First-principles data

According to HSE06, rhombohedral ordered Ba3Mg0.5Zn0.5Se4 (space group R32, #155) has a volume of 33.1 Å³ per atom.

According to MEAM (force field), wurtzite AlN (space group P63mc) has a volume of 10.4 Å³ per atom. Experimentally, it has a volume of 10.43 Å³/atom (diffraction).

According to r2SCAN+D3(BJ), 4H-SnS2 (space group P63mc, #186) has a volume of 23.0 Å³ per atom.

At the optB88-vdW level, trigonal ordered Hg0.25Cd0.75S0.5Te0.5 (space group P3m1, #156) shows a volume of 31.4 Å³ per atom.

According to PET-OMAD-S (machine-learned potential), tetragonal In2NAs (space group P-4m2, #115) has a volume of 21.1 Å³ per atom.

At the mBEEF level, cubic HfPt3B (space group Pm-3m, #221) shows a volume of 14.8 Å³ per atom.

At the r2SCAN+rVV10+SOC level, rhombohedral CsAgBr2 (space group R-3m, #166) shows a volume of 32.6 Å³ per atom. In experiments on CsAgBr2 (Cmcm), the volume is 33.86 Å³/atom (diffraction).

According to r2SCAN, orthorhombic ordered In0.25Al0.75P (space group Amm2, #38) has a volume of 21.7 Å³ per atom.

At the PBEsol level, tetragonal Ni2AgIn (space group P4/mmm, #123) shows a volume of 14.1 Å³ per atom.

According to HSE06, tetragonal Ti2AlSi (space group P4/mmm, #123) has a volume of 14.9 Å³ per atom.

At the PET-OMAD-S (machine-learned potential) level, triclinic Ga6N2SbAs3 (space group P1, #1) shows a volume of 19.0 Å³ per atom.

According to PBEsol, MoW2N6 (space group C222) has a volume of 20.7 Å³ per atom.

According to r2SCAN+D3(BJ), TiPd3Zn2 (space group P4/mmm) has a volume of 14.1 Å³ per atom.

At the PET-MAD-S 1.6 (machine-learned potential) level, cubic ordered Y3Sn0.5Si0.5C (space group Fm-3m, #225) shows a volume of 22.7 Å³ per atom.

At the HSE06 level, Cd3SnSe4 (space group I-42m) shows a volume of 31.2 Å³ per atom.

At the HSE06 level, orthorhombic Zr2ZnN (space group Cmcm, #63) shows a volume of 15.6 Å³ per atom.

According to BLYP, AuHg2GaS4 (space group I-42m) has a volume of 26.4 Å³ per atom.

According to PET-OMAD-S (machine-learned potential), tetragonal CoSi2 (space group I4/mcm, #140) has a volume of 11.8 Å³ per atom. In the lab, CoSi2 (Fm-3m) shows a volume of 12.87 Å³/atom (diffraction).

According to r2SCAN, cubic AlB3N4 (space group P-43m, #215) (-1% axial strain in the [110] direction) has a volume of 6.9 Å³ per atom.

At the r2SCAN level, CaZn2La (space group Fm-3m) shows a volume of 25.4 Å³ per atom.

According to PET-OMat-S (machine-learned potential), SrGe5Te6 (space group C2/m) has a volume of 29.7 Å³ per atom.

According to PBEsol, orthorhombic ordered Mg0.25Zn0.75S0.75Se0.25 (space group Amm2, #38) (-2% isotropic strain within the (001) plane) has a volume of 20.5 Å³ per atom.

According to PBEsol, orthorhombic CuPdSn8 (space group C222, #21) has a volume of 23.4 Å³ per atom.

According to r2SCAN, Ba2Sr4ZrO8 (space group I4/mmm) has a volume of 18.7 Å³ per atom.

At the LDA level, triclinic MnAsSe4 (space group P-1, #2) shows a volume of 20.7 Å³ per atom.

According to PBEsol, Heusler HfPd2Sn (space group Fm-3m) has a volume of 17.3 Å³ per atom.

At the vdW-DF3-opt2 level, HfPt2Se5Te (space group P3m1) (-2.4% biaxial strain in the (0001) plane) shows a volume of 22.9 Å³ per atom.

According to AM05, orthorhombic BaP (space group Immm, #71) has a volume of 34.4 Å³ per atom.

According to r2SCAN, monoclinic KNa2PO3S (space group Cm, #8) (-1% isotropic strain within the (001) plane) has a volume of 16.2 Å³ per atom.

At the r2SCAN level, rhombohedral Zn3Al2Se6 (space group R3, #146) shows a volume of 23.9 Å³ per atom.

At the r2SCAN level, monoclinic SrW2O6 (space group C2/m, #12) (-0.5% isotropic strain within the (001) plane) shows a volume of 13.9 Å³ per atom.

According to PBEsol, tetragonal CaCuSn (space group P4/nmm, #129) has a volume of 22.6 Å³ per atom.